When Mn7SiO12 (space group I41/acd) is calculated with B3LYP, the computed E$_{gap}$ is 2.08 eV.

When Y2SiO5 (C2/c) is measured, the optical gap is 6.69 eV (8 K). When X2-Y2SiO5 (space group C2/c) is calculated with PBE+D3, the computed E$_{gap}$ is 4.95 eV.

In experiments on Cs2NaBiCl6 (Fm-3m), the optical gap is 3.1 eV (powder, diffuse reflectance). When Cs$_2$NaBiCl$_6$ (cesium sodium bismuth chloride) (space group Fm$\bar{3}$m) is calculated with r2SCAN-L, the computed E$_{gap}$ is 4.03 eV.

In experiments on Hg3Se2Br2 (C2/m), the band gap is 2.22 eV (direct). When Hg$_3$Se$_2$Br$_2$ (space group C2/m) (structure from r2SCAN with the rVV10 vdW correction) is calculated with HSE06 with spin-orbit coupling, the computed E$_{gap}$ is 2.27 eV.